| Formula | Symmetry | Theory | Result | measured |
|---|---|---|---|---|
| InZn₂Mg₂ | Cmmm | r2SCAN | average Bader charge of Mg 1.52 e; average Bader charge of Zn -0.92 e; average Bader charge of In -1.21 e | - |
| C₁₁H₄Cl₂F₃N₅O₃S₄ | P-1 | r2SCAN+rVV10 | N 2p PDOS per atom integrated over occupied states 3.3; normalized first moment of the occupied N 2p projected density of states about the VBM -4.76 eV; S 3p PDOS per atom integrated over occupied states 3.0; normalized first moment of the occupied S 3p projected density of states about the VBM -4.89 eV; Cl 3p PDOS per atom integrated over occupied states 5.0; normalized first moment of the occupied Cl 3p projected density of states about the VBM -3.84 eV | - |
| TaSr₂N₃ | Cmc2₁ | r2SCAN | atomic volume 18.8 Å³/atom | TaSr2N3 (C2/c): volume 17.68 Å³/atom (diffraction) |
| Pt₂NbTi | P4/mmm | r2SCAN | closest Pt–Pt contact distance 2.79 angstrom; distance between the nearest titanium and niobium atoms 2.79 angstrom | - |